AgGaGeSe4 (space group I-4)
functional: HSE06
calculated electronic band gap: 2.21 eV
experimental value: Ag0.5Ga0.5Ge0.5Se2 (alloy, I-42d): band gap = 1.85 eV (optical absorption)

V2S3Te (space group P3m1)
functional: rVV10
remark: without LO-TO splitting
highest-frequency Γ mode without LO–TO splitting: 353 cm-1

CsRb2InBrCl3 (space group Pm)
functional: r2SCAN+rVV10
electron band mass: 0.71 m₀

barium strontium oxide (BaSr3O4) (space group Pm-3m)
functional: PBEsol
mean atomic volume: 18.0 Å^3/atom

Na2AuPO4 (space group I-42m)
functional: r2SCAN
mean atomic volume: 13.7 Å^3/atom

magnesium cadmium oxide (MgCdO2) (space group R-3m), -1% (0001) biaxial strain
functional: HSE06
calculated electronic band gap: 2.97 eV

calcium strontium zinc nitride (CaSrZnN2) (space group I4mm)
functional: r2SCAN
electron band mass: 0.37 m₀

RbIBr2 (space group R-3m)
functional: r2SCAN+D3(BJ)-ATM
mean atomic volume: 37.0 Å^3/atom

Al2Ga2P3As (space group P3m1)
functional: r2SCAN
lowest ω_opt(Γ) (< 0 if imaginary): 65.75 cm-1

Y2CuAl intermetallic (space group Fm-3m)
functional: PET-OMAD-S (machine-learned potential)
polycrystalline shear modulus in the Voigt-Reuss-Hill approximation: 30.20 GPa
Young's modulus E in the Hill approximation: 78.24 GPa
C11: 86.71 GPa
C12: 52.24 GPa
C44: 43.96 GPa
Poisson's ratio νH in the Hill approximation: 0.295

strontium nickel copper antimonide (Sr2NiCuSb2) (space group P-6m2)
functional: SevenNet-l3i5 (machine-learned potential)
polycrystalline shear modulus in the Voigt-Reuss-Hill approximation: 22.90 GPa
Young's modulus E in the Hill approximation: 60.07 GPa
C11: 102.6 GPa
C12: 58.85 GPa
C13: 29.55 GPa
C33: 64.00 GPa

In2Ga4AsP3Sb2 (space group C2)
functional: HSE06
calculated electronic band gap: 0.70 eV

Ta2SiGe (space group P2/m)
functional: vdW-DF2
formation energy from the elements: 0.14 eV atom⁻¹

Ir3Li (space group P4/mmm)
functional: SCAN
remark: doubtful
density of electronic states g(E) within roughly 0.2 eV on either side of the Fermi level: 0.637 states/eV per atom

barium gallium silicide (BaGa3Si) (space group I4mm)
functional: PBEsol
density of electronic states g(E) within roughly 0.2 eV on either side of the Fermi level: 0.211 states/eV per atom
polycrystalline shear modulus in the Voigt-Reuss-Hill approximation: 41.59 GPa
Young's modulus E in the Hill approximation: 101.3 GPa
C11: 101.1 GPa
C12: 43.21 GPa
C13: 35.68 GPa

InGa5N4As2 (space group P1)
functional: PET-OMat-S (machine-learned potential)
bulk modulus B: 106 GPa